First-principles data

Task: estimate the LAK result for Er in Fm-3m.
Answer: N(E) within ~0.2 eV of EF 8.168 states/eV per atom, spin polarization near the Fermi level -81.49 % and largest local spin magnetic moment μ_spin 2.777 Bohr magnetons
In the lab, Er (phase not stated) shows an ordered moment of 9 μB (for Er, 4.2 K, neutron diffraction).

Task: estimate the PET-OMAD-S (machine-learned potential) result for anatase HfO₂ (under biaxial strain of -3% in the (001) plane, other dimensions fixed).
Answer: energy relative to the unstrained structure 38.93 meV atom⁻¹ and ⟨σ∥⟩ (tension positive) -16.16 GPa

Q: What does r2SCAN meta-GGA give for Sr2HfSnO6 in Fm-3m (remark: doubtful)?
A: The direction-averaged hole mass mh (harmonic mean) is 1.217 m_0.

Q: What does MACE-MPA-0 (machine-learned potential) give for hcp Sc in P6₃/mmc (under an applied pressure of 1.5 GPa)?
A: The V/N is 23.4 Å^3/atom.
Experiment gives Sc (P63/mmc) at ambient pressure a volume of 24.97 Å³/atom (diffraction).

Task: estimate the DFT (PBEsol) result for ZrHf₅CN₅ in Cm (under uniaxial strain of -2.4% in the [001] direction).
Answer: theoretical bandgap 0.00 eV

Task: estimate the r2SCAN meta-GGA result for AlGa₂InAs₄ in R3m.
Answer: ΔEf -0.46 eV atom⁻¹

Q: What does DFT-LDA give for GeBi₂Sb₂Te₇ in P3m1 (remark: doubtful: the gap is so narrow that the bands may be inverted)?
A: The direction-averaged hole mass mh (harmonic mean) is 0.071 m_0.

Q: What does DFT (PBEsol) give for Ti₂SrGeO₆ in P4/mmm?
A: The theoretical density is 5.061 g/cc, the nearest-neighbor distance averaged over all atoms is 2.086 Å, the lattice constant a is 3.867 Å, the lattice constant c is 7.723 Å and the mean distance between the germanium site and the 12 closest atoms is 2.723 Å.

Q: What does r2SCAN meta-GGA give for MoTiN in I4̄m2 ((001) biaxial strain, ε = +1.6%)?
A: The relative change in the (001) interplanar spacing is -1.573 %.

Q: What does PET-MAD-S 1.6 (machine-learned potential) give for ferroelectric orthorhombic ZrO₂ (under uniaxial strain of +3% in the [010] direction)?
A: The energy relative to the unstrained structure is 10.36 meV atom⁻¹ and the uniaxial stress (tension positive) is 9.784 GPa.

Task: estimate the GW (G0W0@PBE) result for Ge₄SSe₃ in Pm ((001) biaxial strain, ε = -3%).
Answer: theoretical bandgap 0.28 eV
In the lab, GeS0.25Se0.75 (alloy, Pnma) shows a band gap of 1.27 eV (nanostructure, diffuse reflectance).

Q: What does DFT (PBEsol) give for SrHgO2 in Pnma?
A: The V/N is 15.6 Å^3/atom.
Measurements on SrHgO2 (P3221) find a volume of 20.14 Å³/atom (diffraction).

Task: estimate the HSE06 hybrid DFT result for InAl₅N₆ in P31m ((0001) biaxial strain, ε = -3%).
Answer: theoretical minimum direct energy gap 4.298 eV

Q: What does DFT (PBEsol) give for Tl₂KAsO₄ in I4̄2m?
A: The ΔEf is -1.22 eV atom⁻¹.

Task: estimate the SevenNet-l3i5 (machine-learned potential) result for HgAuGe₈ in C222.
Answer: Hill-averaged shear modulus GH 9.23 GPa and Hill-averaged Young's modulus 26.27 GPa

Task: estimate the DFT (PBEsol) result for Pt₃Hf₅Si₈ in Pm.
Answer: V/N 16.0 Å^3/atom

Task: estimate the SevenNet-0 (machine-learned potential) result for Y₂GeSiO₇ in Cm.
Answer: ΔEf -2.95 eV atom⁻¹

Q: What does DFT-LDA give for hcp Nb?
A: The V/N is 17.5 Å^3/atom.
In experiments on Nb (Im-3m), the volume is 18.07 Å³/atom (diffraction).

Q: What does DFT-LDA give for an isolated sheet of InSe?
A: The ionization energy is 6.17 eV.

Task: estimate the r2SCAN meta-GGA result for InBAl₂N₄ in P3m1.
Answer: direction-averaged hole mass mh (harmonic mean) 0.704 m_0

Task: estimate the r2SCAN meta-GGA result for NiPdCoFe in P4mm.
Answer: N(E) within ~0.2 eV of EF 0.796 states/eV per atom, spin polarization near the Fermi level -67.89 % and largest local spin magnetic moment μ_spin 3.032 Bohr magnetons

Q: What does DFT (PBE) give for Ru₄NbTa₂Ti in Cmmm (under an applied pressure of 8 GPa)?
A: The lattice constant a is 6.540 Å, the lattice parameter b is 8.615 Å, the lattice constant c is 4.305 Å, the theoretical density is 12.42 g/cc, the nearest-neighbor distance averaged over all atoms is 2.673 Å and the distance from ruthenium to the closest atom in its first coordination shell is 2.619 Å.

Q: What does MACE-MPA-0+D3(BJ) (machine-learned potential) give for SnAl₂BaO₆ in R32?
A: The lowest optical phonon frequency at Γ (imaginary shown as negative) is -219.9 cm-1.

Task: estimate the SevenNet-l3i5 (machine-learned potential) result for In₈AuSb in C222 (remark: without LO-TO splitting).
Answer: highest optical phonon frequency at Γ 118 cm-1

Task: estimate the PET-MAD-S 1.6 (machine-learned potential) result for CuAl₂ in C2/m.
Answer: ΔEf -0.07 eV atom⁻¹
As measured, CuAl2 (I4/mcm) has a formation enthalpy of -9.75 kcal/mol (298 K).

Task: estimate the MACE-MPA-0 (machine-learned potential) result for norsethite MgBaC₂O₆ in R3̄m.
Answer: Hill-averaged shear modulus GH 32.31 GPa, Hill-averaged Young's modulus 83.70 GPa, elastic stiffness constant C11 173.9 GPa, elastic stiffness constant C12 64.55 GPa, elastic stiffness constant C13 32.86 GPa and elastic stiffness constant C33 73.72 GPa

Task: estimate the SevenNet-l3i5 (machine-learned potential) result for ZnGePAs in I212121.
Answer: V/N 21.9 Å^3/atom

Q: What does DFT (PBE) give for an isolated sheet of Mn₂S₂Se (using the Ti₂S₂Se cell parameters) (remark: doubtful: the average over energy may be far from the value at the Fermi level itself, and can even change the other way)?
A: The spin polarization near the Fermi level is 84.26 %.

Task: estimate the MACE-MPA-0 (machine-learned potential) result for Sn₂CaSrO₆ in P4/mmm.
Answer: V/N 13.7 Å^3/atom

Task: estimate the PBE+D3(BJ) result for Al₄S₃Se₃ in P2/m.
Answer: V/N 19.8 Å^3/atom

Q: What does SevenNet-l3i5 (machine-learned potential) give for LiSr2LaTi4O12 in I4/mmm?
A: The ΔEf is -3.07 eV atom⁻¹.

Q: What does DFT (PBEsol) give for Ta₂Si in I4/mcm?
A: The theoretical density is 13.63 g/cc, the nearest-neighbor distance averaged over all atoms is 2.587 Å, the lattice constant a is 6.141 Å, the lattice constant c is 5.038 Å and the mean distance between the silicon site and the 10 closest atoms is 2.601 Å.
Experimentally, it has a density of 13.54 g/cm³ (tetragonal, X-ray density) and a = 6.142, c = 5.029 Å (C16).